First-principles data

PbCdZnF₆ (#163) by r2SCAN shifted to the HSE06 gap => RI at 589 nm (polarization ⊥ c) 1.65, real part of the refractive index for E ∥ c at 589 nm 1.64
C₃H₁₄F₅N (#2) by r2SCAN+rVV10 shifted to the HSE06 gap => refractive index at 589 nm for light polarized at 33° to b 1.39, principal index of refraction at λ = 589 nm with vibration direction 35° from c 1.41, refractive index at 589 nm for light polarized at 58° to b 1.43
Na₃SmTm₂O₆ (#12) by r2SCAN shifted to the HSE06 gap => RI (λ = 589 nm, ⊥ ab plane) 1.78, refractive index along the a axis at 589 nm 1.88, refractive index for 589 nm light polarised parallel to the b-axis 1.88
Cs3ScNp2Se6 (C2/m) by r2SCAN+rVV10 shifted to the HSE06 gap => RI (λ = 589 nm, ⊥ ab plane) 2.40, refractive index for 589 nm light polarised parallel to the b-axis 3.03, refractive index along the a axis at 589 nm 3.04
NaSr₂InBr₆ (#146) by r2SCAN+rVV10 shifted to the HSE06 gap => RI at 589 nm (polarization ⊥ c) 1.87, real part of the refractive index for E ∥ c at 589 nm 1.85
LiSnF₅ (#15) by r2SCAN shifted to the HSE06 gap => principal index of refraction at λ = 589 nm with vibration direction 3° from c 1.39, refractive index at 589 nm nearly parallel to a* 1.40, refractive index for 589 nm light polarised parallel to the b-axis 1.41
Cs2MgNp2Se6 (C2/m) by r2SCAN+rVV10 shifted to the HSE06 gap => RI (λ = 589 nm, ⊥ ab plane) 2.24, refractive index at 589 nm for light polarized at 31° to b 2.50, n (λ = 589 nm, E at 31° to a) 2.53
Ni₄Ta₂O₉ (#165) by r2SCAN+U shifted to the HSE06 gap => RI at 589 nm (polarization ⊥ c) 2.19, real part of the refractive index for E ∥ c at 589 nm 2.13
Rb₂MoI₂Cl₄ (#139) by r2SCAN+U+rVV10 shifted to the HSE06 gap => RI at 589 nm (polarization ⊥ c) 2.06, real part of the refractive index for E ∥ c at 589 nm 2.19
Ca₃ZnCoO₆ (#15) by r2SCAN+U shifted to the HSE06 gap => principal index of refraction at λ = 589 nm with vibration direction 23° from c 2.20, refractive index for 589 nm light polarised parallel to the b-axis 2.25, n (λ = 589 nm, E at 25° to a) 2.34
monoclinic thallium gallium selenide (#15) by r2SCAN+rVV10 shifted to the HSE06 gap => refractive index for 589 nm light polarised parallel to the b-axis 2.99, n (λ = 589 nm, E at 5° to a) 2.99, refractive index at 589 nm approximately along c* 3.23 [observed: refractive index 2.8 (in the basal plane, 300 K, Wemple-DiDomenico fit to the index from reflection and transmission)]
Ba₂LaGaTe₅ (#2) by r2SCAN+rVV10 shifted to the HSE06 gap => n (λ = 589 nm, E at 16° to a) 3.01, refractive index at 589 nm for light polarized at 13° to b 3.07, principal index of refraction at λ = 589 nm with vibration direction 38° from c 3.11
RbGd(SO₄)₂ (#13) by r2SCAN shifted to the HSE06 gap => principal index of refraction at λ = 589 nm with vibration direction 24° from c 1.56, refractive index for 589 nm light polarised parallel to the b-axis 1.59, n (λ = 589 nm, E at 18° to a) 1.60
CsRbSnSe₃ (#12) by r2SCAN+rVV10 shifted to the HSE06 gap => refractive index for 589 nm light polarised parallel to the b-axis 2.18, refractive index along a* (λ = 589 nm) 2.27, real part of the refractive index for E ∥ c at 589 nm 2.29
TlAuThTe₃ (#63) by r2SCAN+rVV10 shifted to the HSE06 gap => refractive index along the a axis at 589 nm 4.40, refractive index for 589 nm light polarised parallel to the b-axis 4.10, real part of the refractive index for E ∥ c at 589 nm 4.15
MnZrO3 (R-3) by r2SCAN+U shifted to the HSE06 gap => RI at 589 nm (polarization ⊥ c) 2.12, real part of the refractive index for E ∥ c at 589 nm 2.03
NpTi₂O₆ (#12) by r2SCAN shifted to the HSE06 gap => principal index of refraction at λ = 589 nm with vibration direction 10° from c 2.21, refractive index at 589 nm for light polarized at 38° to b 2.23, n (λ = 589 nm, E at 52° to a) 2.23
C₇H₅Br₂O₂Re (#11) by r2SCAN+rVV10 shifted to the HSE06 gap => principal index of refraction at λ = 589 nm with vibration direction 10° from c 1.98, n (λ = 589 nm, E at 29° to a) 2.08, refractive index for 589 nm light polarised parallel to the b-axis 2.09
CsKIrF6 (P312) by r2SCAN shifted to the HSE06 gap => RI at 589 nm (polarization ⊥ c) 1.48, real part of the refractive index for E ∥ c at 589 nm 1.46
Tl₄VF₇ (#12) by r2SCAN+U shifted to the HSE06 gap => refractive index for 589 nm light polarised parallel to the b-axis 1.78, n (λ = 589 nm, E at 49° to a) 1.84, principal index of refraction at λ = 589 nm with vibration direction 39° from c 1.86
RaFe₂S₃ (#38) by r2SCAN shifted to the HSE06 gap => refractive index along the a axis at 589 nm 3.89, refractive index for 589 nm light polarised parallel to the b-axis 3.56, real part of the refractive index for E ∥ c at 589 nm 2.65
K3Mn2SnBr9 (P-3m1) by r2SCAN+U+rVV10 shifted to the HSE06 gap => RI at 589 nm (polarization ⊥ c) 2.03, real part of the refractive index for E ∥ c at 589 nm 2.06
Rb₃PuNb₂O₈ (#164) by r2SCAN shifted to the HSE06 gap => RI at 589 nm (polarization ⊥ c) 1.80, real part of the refractive index for E ∥ c at 589 nm 1.83
CeGdZn₂As₂O₂ (#99) by r2SCAN shifted to the HSE06 gap => RI at 589 nm (polarization ⊥ c) 3.15, real part of the refractive index for E ∥ c at 589 nm 3.12